Simulation summary

* rock-salt calcium monoselenide in Fm-3m: HSE06@PBE calculated band gap 3.17 eV [experimental value: band gap 3.85 eV (NaCl structure, 2 K, indirect, X-Gamma)]
* GeHfO8SiSn in I-4m2: HSE calculated band gap 2.55 eV
* HgZnS2 in P3m1, (11-20) surface, 3.9 Å film: HSE06@PBE calculated band gap 3.24 eV
* AgBr in F-43m: PBE0 calculated band gap 2.99 eV [experimental value: AgBr (NaCl structure, Fm-3m): band gap 2.68 eV (indirect, at low temperature)]
* GeN4SiSn, (100) surface slab, about 14 Å thick (on the ordered crystal's own axes), with Pb for the outermost Sn: r²SCAN (remark: doubtful: so small a gap may close between the k-points) calculated band gap 0.04 eV
* BiSbSe2Te in R-3m, sheet, 2 layers: HSE calculated band gap 1.08 eV [experimental value: bulk BiSbSe2Te (phase not stated): band gap 0.3 eV (single crystal, approximate, bulk gap of topological insulator)]
* NiClI in R3m: LDA (VWN)+U calculated band gap 1.19 eV
* CdZnO2 in R3m, (11-20) surface, 5.1 Å film: PBE+D3(BJ) calculated band gap 1.11 eV
* InO6Y3 in Pc: PBE0 calculated band gap 6.02 eV [experimental value: Y1.5In0.5O3 (alloy, Ia-3): band gap 4.7 eV (film, UV-vis transmission)]
* rock-salt YN in Fm-3m, (001) surface, 12.3 Å film: HSE06@PBE calculated band gap 1.35 eV [experimental value: bulk YN (Fm-3m): band gap 1.5 eV]
* zinc-blende gallium monoarsenide, (110) surface plane, 10.0 Å film: revPBE calculated band gap 0.79 eV [experimental value: bulk GaAs (zincblende, F-43m): band gap 1.42 eV (297 K, earlier measurement quoted from literature)]
* SbScSe2Te in R3m, freestanding sheet, 1 layer: GGA-PBEsol calculated band gap 0.55 eV
* Ta2WPtSi2Ge2 in Pm: AM05 calculated band gap 0.00 eV
* NiTe, (11-20) film, about 8 Å thick: GGA-PBE calculated band gap 0.00 eV
* α-PbO in P4/nmm, sheet, 3 layers: HSE06@PBE calculated band gap 2.48 eV [experimental value: bulk PbO (tetragonal alpha-PbO, P4/nmm): band gap 1.9 eV (optical measurement)]
* N4NaScZn4 in P2/m, (100) surface plane, 17.3 Å film: r²SCAN+D3(BJ) calculated band gap 1.20 eV